Calculated properties

| formula | space group | theory | cell volume per atom [Å^3/atom] | experimental value |
|---|---|---|---|---|
| Sc2Te3 | Fddd | r²SCAN | 30.4 | volume 29.41 Å³/atom (298 K, diffraction) |